According to rev-vdW-DF2, A7 P (-0.5% uniaxial strain along [1-100]) has a density of states within about 0.2 eV of the Fermi level of 0.148 states/eV per atom, an energy relative to the unstrained cell of 0.153 meV/atom and a uniaxial stress, positive in tension of -0.529 GPa.
At the BLYP level, monoclinic GaAu (#11) (remark: doubtful) shows a mean Fermi velocity of 9.227 10⁵ m/s.
According to optPBE-vdW, zinc-blende BeS (F-43m) (+1.5% biaxial strain in the (111) plane, other dimensions held) has a mean electron mass of 0.39 m_e.
At the rSCAN level, trigonal Cu4AgS4 (#164) shows a density of states within about 0.2 eV of the Fermi level of 0.240 states/eV per atom.
At the WC level, 1T-PdSe2 (-1.2% uniaxial strain along [0001]) shows a density of states within about 0.2 eV of the Fermi level of 0.412 states/eV per atom and a mean Fermi velocity of 5.208 10⁵ m/s.
At the DFT-HSE06 level, hexagonal MnGe (#191) (spins alternating (0001) planes) shows a density of states within about 0.4 eV of the Fermi level of 0.475 states/eV per atom, a largest spin moment on one atom of 3.708 μB and an energy relative to the ferromagnetic start of 156.1 meV per Mn atom. Experiment gives MnGe (B20 cubic, P213) an ordered moment of 1.83 μB (for Mn, 10 K, neutron powder diffraction).
According to DFT-r2SCAN, trigonal Zn3SrBa3Cl14 (#157) (remark: doubtful) has a hole mass (harmonic mean over directions) of 2.268 m_e.
At the DFT-HSE06 level, tetragonal HgZnCuBTe4 (#82) shows a mean electron mass of 0.12 m_e.
At the DFT-r2SCAN level, rhombohedral TiAg2Cl6 (#148) shows a calculated band gap of 1.7 eV.
At the vdW-DF-cx level, tetragonal Pt2FeMn3 (#123) shows a calculated band gap of 0.0 eV.
According to DFT-HSE06, monoclinic Pb3STeSe (#12) (-2.4% biaxial strain in the (100) plane) has a volume of 29 Å³/atom.
At the DFT-PBEsol level, Ag2AlH5 (P4/mmm) shows a volume of 10 Å³/atom.
According to WC, tetragonal MgPbS2 (#122) has a mean electron mass of 0.50 m_e.
According to PBEsol+DMFT, Y2V2O7 (Fd-3m) (at 3 GPa) has a largest lasting moment of a d shell in the paramagnet of 0.983 μB and a largest instantaneous moment of a d shell of 1.521 μB.
At the DFT-r2SCAN level, tetragonal Cd2GeSiN4 (#121) (+3% biaxial strain in the (001) plane, other dimensions held) shows a hole mass (harmonic mean over directions) of 1.553 m_e, an energy relative to the unstrained cell of 24.68 meV/atom and a mean in-plane stress, positive in tension of 10.22 GPa.
According to PBEsol+D3(BJ), hexagonal GaCaAsO (#186) has a calculated smallest direct gap of 1.566 eV.
At the DFT-HSE06 level, rhombohedral AlAgBa2 (#160) shows a density of states within about 0.2 eV of the Fermi level of 0.556 states/eV per atom and a mean Fermi velocity of 3.475 10⁵ m/s.
At the LAK level, monoclinic SnCd4SiO8 (#10) (at 1.5 GPa) shows a hole mass (harmonic mean over directions) of 5.798 m_e.
At the MACE-MPA-0 (machine-learned potential) level, tetragonal Ti2YLaO6 (#123) shows a shear modulus (Hill average) of 77.52 GPa, a Young's modulus (Hill average) of 207.1 GPa, an elastic constant C11 of 354.3 GPa, an elastic constant C12 of 144.1 GPa, an elastic constant C13 of 133.1 GPa and an elastic constant C33 of 362.1 GPa.
According to r2SCAN0, MgLa2TiO6 (R-3) has a calculated band gap of 6.0 eV.
At the DFT-r2SCAN level, rhombohedral Sc7GaN8 (#166) shows a mean electron mass of 0.32 m_e.
At the DFT-PBEsol level, monoclinic ScZn2AgSe4 (#6) shows an elastic Debye temperature of 184.2 K.
According to DFT-r2SCAN, orthorhombic Co2IrRu3Ti2 (#25) (remark: doubtful: the cells may be in different spin or electronic states, so their differences needn't come from the stated change) has an energy of formation of -0.3 eV/atom.
At the DFT (LDA) level, monoclinic Pt4Nb3TaSi4 (#6) (remark: doubtful: it includes the strain energy of another functional's geometry) shows an energy of formation of -0.8 eV/atom.